DFT results

Formula	Space group	Case	Functional	Remark	ω_max(Γ) [1/cm]	lab value
cadmium selenide	Fm-3m	-	r²SCAN	without LO-TO splitting	91	CdSe (wurtzite, P63mc): zone-centre TO phonon = 172 cm⁻¹ (E1 (E perpendicular to c))
L12 MgAg3	Pm-3m	-	LDA	without LO-TO splitting	235	-
Sc3AlN4	P4/mmm	+1.2% axial strain in the [110] direction	PBEsol	without LO-TO splitting	747	-
CdRuPSb	R3m	-	PET-OMAD-S (machine-learned potential)	without LO-TO splitting	439	-
ScYAl2O6	P-3m1	-	PBEsol	without LO-TO splitting	814	-
MoSiAs	P4/nmm	at the lattice parameters of NbSiAs	MACE-MPA-0 (machine-learned potential)	without LO-TO splitting	295	-
Fe8Co7Pt	P4/mmm	-	EAM (force field)	without LO-TO splitting	289	-
Ca2TiNbSe6	P-3m1	-	PBE	without LO-TO splitting	297	-
beta-copper(I) chloride	-	+1.6% uniaxial deformation along [1-100], cell otherwise fixed	PET-OMAD-S+D3(BJ) (machine-learned potential)	without LO-TO splitting	285	unstrained CuCl (F-43m): highest zone-centre phonon = 166 cm⁻¹ (4.2 K, inelastic neutron scattering)
Al2NP	P3m1	-	SevenNet-0 (machine-learned potential)	without LO-TO splitting	601	-
antifluorite magnesium stannide	Fm-3m	at p = 2 GPa	CHGNet 0.3.0 (machine-learned potential)	without LO-TO splitting	200	Mg2Sn (antifluorite, Fm-3m) at ambient pressure: highest zone-centre phonon = 221 cm⁻¹ (ceramic, 300 K, Raman spectroscopy)
PbSnS2	R-3m	at the lattice parameters of PbSnSe2	PET-OMAD-S (machine-learned potential)	without LO-TO splitting	198	-
tetragonal thallium monosulfide	I4/mcm	-	PET-OMat-S (machine-learned potential)	without LO-TO splitting	282	-
SnGe2SiO8	Pmmm	-	r²SCAN	without LO-TO splitting	918	-
CoCuAl	P3m1	-	EAM (force field)	doubtful: it relaxed to a cell whose proportions differ from the given one's by over 8%; without LO-TO splitting	262	-
RhAl3	P4/mmm	-	PBEsol	without LO-TO splitting	314	-